Calculated properties

1. HfNiSi3 (P2/m), +0.8% equibiaxial strain in (100): SevenNet-l3i5 (machine-learned potential) energy relative to the unstrained cell 1.225 meV/atom, mean in-plane stress, positive in tension 1.673 GPa
2. Ta6FeBi2 (P-62m), keeping the Zr6FeBi2 lattice: r²SCAN mean distance to the nearest neighbour 2.713 Å, mean distance from the Ta site to its first shell of neighbours 3.177 Å
3. Ti2PtSe6 (C2/m), pressurized to 6 GPa: DFT-LDA density of states within about 0.2 eV of the Fermi level 0.286 states/eV per atom
4. Au3NbS3Se (R3m): HSE volume 26.6 Å³/atom
5. Zr2Mo2CrC5 (R3m), -2% axial strain in the [0001] direction: r²SCAN computed band gap 0.00 eV
6. Sn6H14O5 (C2), pressurized to 3 GPa: r2SCAN+D3(BJ) volume 11.8 Å³/atom
7. Ti3IrCo2 (P-3m1), +3% uniaxial strain along [1-100], other dimensions held: MACE-MPA-0 (machine-learned potential) energy relative to the unstrained cell 9.253 meV/atom, uniaxial stress, positive in tension 6.808 GPa
8. Zr4S2Se5Te (P3m1), +1.5% equibiaxial strain in (0001): r2SCAN+D3(BJ) lattice constant a 3.833 Å, lattice constant c 24.52 Å, density 5.064 g/cm³, mean distance to the nearest neighbour 2.676 Å, shortest distance from Se to its first shell of neighbours 2.669 Å, longest distance from Se to its first shell of neighbours 2.717 Å
9. GeSb2Se2Te2 (R-3m), pressurized to 2 GPa: r²SCAN change in volume -3.320 %
10. Ag2SiS3 (Cc): r²SCAN density 4.455 g/cm³, mean distance to the nearest neighbour 2.242 Å, lattice constant a 6.595 Å, lattice constant b 12.33 Å, lattice constant c 6.425 Å, β of the conventional cell 104.0 ° [expt.: Ag2SiS3 (monoclinic, P21/c): density = 4.3988 g/cm³ (calculated from X-ray cell)]
11. Li2MgSiS2Te2 (C2): GGA-PBEsol (remark: doubtful) electron effective mass 0.52 m_e
12. CO2 (Pa-3), at 1.5 GPa: r2SCAN+D3(BJ) volume 12.5 Å³/atom [expt.: CO2 (Pa-3) at ambient pressure: volume = 14.82 Å³/atom (150 K, diffraction)]
13. Pb5Ge6C (P3m1), on the lattice of Sn5Ge6C: r²SCAN density of states within about 0.4 eV of the Fermi level 0.246 states/eV per atom
14. tetragonal BiOBr, -3% equibiaxial strain in (001): PET-OMAD-S+D3(BJ) (machine-learned potential) (remark: doubtful: it relaxed to a cell whose proportions differ from the given one's by over 8%) volume 19.3 Å³/atom [expt.: unstrained BiOBr (P4/nmm): volume = 20.64 Å³/atom (diffraction)]
15. Pb2CdO2I2 (C2/m): r2SCAN+rVV10 hole mass (harmonic mean over directions) 1.074 m_e, shear modulus (Hill average) 17.00 GPa, Young's modulus (Hill average) 43.51 GPa, Poisson's ratio (Hill average) 0.280
16. VCo6Ge (P4/mmm), -1.5% biaxial strain in the (001) plane, other dimensions held: GGA-PBEsol density of states within about 0.2 eV of the Fermi level 1.210 states/eV per atom, spin polarisation near the Fermi level -40.94 %, largest spin moment on one atom 1.400 μB, energy relative to the unstrained cell 7.935 meV/atom, mean in-plane stress, positive in tension -8.166 GPa
17. C2As2O6S2 (C2/c), pressurized to 6 GPa: rVV10 lowest optical phonon at the zone centre (negative if imaginary) 33.32 cm⁻¹
18. Na2La2SbCl5 (I4/mmm), at 1 GPa: PBEsol+D3(BJ) volume 30.2 Å³/atom
19. ErPt2Zn3 (P6/mmm): PBEsol+SOC (remark: doubtful) density of states within about 0.2 eV of the Fermi level 1.343 states/eV per atom
20. InGa4As3Sb2 (R3m): GGA-PBEsol density of states within about 0.2 eV of the Fermi level 0.031 states/eV per atom
21. La2NiZrO6 (R-3): HSEsol (remark: not the ground state) magnetic moment 0.20 μB/atom
22. Hf3Pd2Ni2P4 (Pm): HSEsol computed band gap 0.00 eV
23. Co4PtFe (Pmm2): GGA-PBEsol density of states within about 0.2 eV of the Fermi level 0.981 states/eV per atom, spin polarisation near the Fermi level -63.59 %, largest spin moment on one atom 2.631 μB, orbital moment of the most magnetic element 0.064 μB
24. NiAs-type ZrTe: vdW-DF3-opt2 (remark: doubtful) mean Fermi velocity 3.092 10⁵ m/s
25. La2PtPd (Pmc21): r²SCAN density of states within about 0.2 eV of the Fermi level 0.629 states/eV per atom
26. CdI2-type SiS2: rev-vdW-DF2 volume 18.3 Å³/atom [expt.: SiS2 (I-42d): volume = 21.34 Å³/atom (diffraction)]
27. CoCu3 (Cmmm): DFT-LDA formation energy 0.12 eV/atom
28. Sc2SbS (R-3m): SevenNet-l3i5 (machine-learned potential) shear modulus (Hill average) 33.58 GPa, Young's modulus (Hill average) 89.52 GPa, elastic constant C11 129.6 GPa, elastic constant C12 56.63 GPa, elastic constant C13 76.87 GPa, elastic constant C33 125.3 GPa
29. SrRh2SiGe (I4mm): HSE volume 18.3 Å³/atom
30. MgSnN2O8 (C2/m): DD-PBE0 computed band gap 5.12 eV
31. monoclinic AlNbO4, +0.8% axial strain in the [010] direction: r²SCAN volume 11.8 Å³/atom
32. C8H12P4 (P-1): B1WC computed smallest direct gap 3.111 eV